Measurements on NbN (hexagonal epsilon, P63/mmc) find a bulk modulus of 373 GPa (ceramic, 300 K, ultrasonic measurements). At the PET-MAD-S 1.6 (machine-learned potential) level, WC-type NbN [P-6m2] shows a bulk modulus K of 258 GPa.
According to GGA-PBEsol, MoSTe [F-43m] has a bulk modulus K of 62 GPa.
According to PBEsol+D3(BJ), Ag2AlGaSe4 [I-4] has a bulk modulus K of 67 GPa.
According to MACE-MPA-0 (machine-learned potential), Ni₃Ag₃Sn₂ [No. 6] has a bulk modulus K of 78 GPa.
At the r²SCAN level, YbMg₂Sb₂ [No. 164] shows a bulk modulus K of 46 GPa.
At the r²SCAN level, ZrRh [No. 221] shows a bulk modulus K of 175 GPa.
In experiments on Al (Fm-3m), the bulk modulus is 76 GPa (fcc, 298 K, from elastic constants). According to CHGNet 0.3.0 (machine-learned potential), fcc aluminium has a bulk modulus K of 52 GPa.
At the EAM (force field) level, FeCo5Pd2 [P3m1] shows a bulk modulus K of 172 GPa.
According to MACE-MPA-0 (machine-learned potential), Mn₂Cu₃Ni₃ [No. 115] has a bulk modulus K of 152 GPa.
At the MACE-MPA-0 (machine-learned potential) level, LiAu₇O₄ [No. 12] shows a bulk modulus K of 70 GPa.
As measured, ZnSnP2 (I-42d) has a bulk modulus of 69.4 GPa (chalcopyrite, 298 K). At the revPBE+D3(BJ) level, chalcopyrite zinc tin diphosphide [No. 122] shows a bulk modulus K of 75 GPa.
According to PET-OMat-S (machine-learned potential), BaLi₂ [No. 191] has a bulk modulus K of 9 GPa.
According to PBE+D3(BJ), NbCl2Br2 [Cm] has a bulk modulus K of 17 GPa.
At the MACE-MPA-0 (machine-learned potential) level, ScGaAlN₃ [No. 44] shows a bulk modulus K of 214 GPa.
At the PET-OMat-S (machine-learned potential) level, Ga3PAsSb [P3m1] (on the lattice of In3PAsSb) shows a bulk modulus K of 17 GPa.
At the PET-OMAD-S (machine-learned potential) level, In₂B₂PSbAs₂ [No. 5] shows a bulk modulus K of 84 GPa.
In experiments on Sn (I4/mmm), the bulk modulus is 56.65 GPa (body-centered tetragonal, high-pressure phase, extrapolated to zero pressure, diamond anvil XRD). At the GGA-PBEsol level, bct elemental tin [No. 139] shows a bulk modulus K of 55 GPa.
According to rev-vdW-DF2, 1T-hafnium(IV) selenide has a bulk modulus K of 35 GPa.
At the SevenNet-0 (machine-learned potential) level, FeOsBi2I2 [P2/m] shows a bulk modulus K of 40 GPa.
In experiments on CdSnO3 (phase not stated), the bulk modulus is 185 GPa. According to MACE-MPA-0+D3(BJ) (machine-learned potential), cadmium metastannate [No. 155] has a bulk modulus K of 147 GPa.
At the PET-MAD-S 1.6 (machine-learned potential) level, In2CuSn [P21/m] shows a bulk modulus K of 50 GPa.
According to PET-OMat-S (machine-learned potential), ordered Ga₀.₅Al₁.₅BP₃ [No. 157] has a bulk modulus K of 96 GPa.
According to GGA-PBEsol, Mo₃Ni [No. 221] has a bulk modulus K of 263 GPa.
At the GGA-PBE level, ordered Cd₀.₅Zn₀.₅Se [No. 156] (in the unit cell of CdZnS₂) shows a bulk modulus K of 90 GPa.
According to PET-MAD-S 1.6+D3(BJ) (machine-learned potential), GaAl3As3Bi [R3m] has a bulk modulus K of 61 GPa.
According to SevenNet-l3i5 (machine-learned potential), KCuF₂ [No. 123] has a bulk modulus K of 43 GPa.
According to PET-MAD-S 1.6 (machine-learned potential), RbSr₂AsI₂ [No. 187] has a bulk modulus K of 22 GPa.
At the PET-MAD-S 1.6 (machine-learned potential) level, CsKTeCl₆ [No. 216] shows a bulk modulus K of 13 GPa.
At the GGA-PBE level, LiMg2Pt [Fm-3m] shows a bulk modulus K of 72 GPa.
According to SevenNet-l3i5 (machine-learned potential), W₂MoO₉ [No. 65] has a bulk modulus K of 157 GPa.
At the GGA-PBEsol level, LiPt₇ [No. 225] shows a bulk modulus K of 272 GPa.
At the PET-OMAD-S (machine-learned potential) level, TaHf₂VC₂ [No. 8] shows a bulk modulus K of 171 GPa.